DFT results

Compound  Space group  Case  Functional  Remark  Result  expt.
rhombohedral Sc2In2GaN5  R3m  neutral Ga_In center (site 2 of 2), 30-atom supercell, referenced to the pure elements  PBE  doubtful: it includes the strain energy of another functional's geometry  formation energy -0.83 eV  -
Ag2ZnSnS4  Pmn21  Sb substituting for S (site 1 of 3), 1 in 16  r²SCAN  -  lattice constant a 7.862 Å; lattice constant b 7.219 Å; lattice constant c 6.625 Å; mean distance from the doped site to its 4 nearest neighbours 2.706 Å; change in volume per atom 2.317 %  -
MgZnO2  P3m1  (11-20) surface, 4.9 Å film  PBEsol  -  ionization energy 5.74 eV  -
(010) orthorhombic RhCo2 surface  Immm  film 5.4 angstroms in thickness  LDA  -  density of states within about 0.2 eV of the Fermi level 2.035 states/eV per atom; spin polarisation near the Fermi level -55.46 %; largest spin moment on one atom 1.874 μB  -
rhombohedral Bi3Se4  R-3m  -  LDA  -  formation energy -0.26 eV/atom  formation enthalpy -204.5 kJ/mol (powder, 298 K, EMF of concentration cells)
NiFe  -  (110) film, ~9 Å thick ({100} of the parent cubic lattice), outermost Fe replaced by Mn  PBE  -  net magnetic moment 1.86 μB/atom  -
tetragonal MgZnSe2  P-4m2  Fe_Mg center, x_Fe = 25%  rSCAN  -  net spin moment of the cell 4 μB; largest spin moment on one atom 3.340 μB  -
(0001) α-Li3Sb surface  -  film 4.2 angstroms in thickness  PBE  -  calculated smallest direct gap 1.251 eV  Li3Sb (Fm-3m): smallest direct gap 3.1 eV (film, optical)
orthorhombic CSiO4  C2221  -  r²SCAN  -  hole mass (harmonic mean over directions) 1.942 m_e  -
monoclinic TaWMo2S8  Cm  sheet, thickness of 2 layers  r2SCAN+rVV10  -  calculated band gap 0.00 eV  -
orthorhombic Pb3ZrHf2O9  Amm2  -  r²SCAN  -  density 9.363 g/cm³; mean distance to the nearest neighbour 2.101 Å; lattice constant a 4.118 Å; lattice constant b 17.55 Å; lattice constant c 5.956 Å; mean distance from Hf to its 6 nearest neighbours 2.082 Å  -
(110) face-centered cubic Co surface  -  film 5.0 angstroms in thickness  PBEsol  -  density of states within about 0.2 eV of the Fermi level 1.232 states/eV per atom; spin polarisation near the Fermi level -71.58 %; largest spin moment on one atom 1.882 μB  -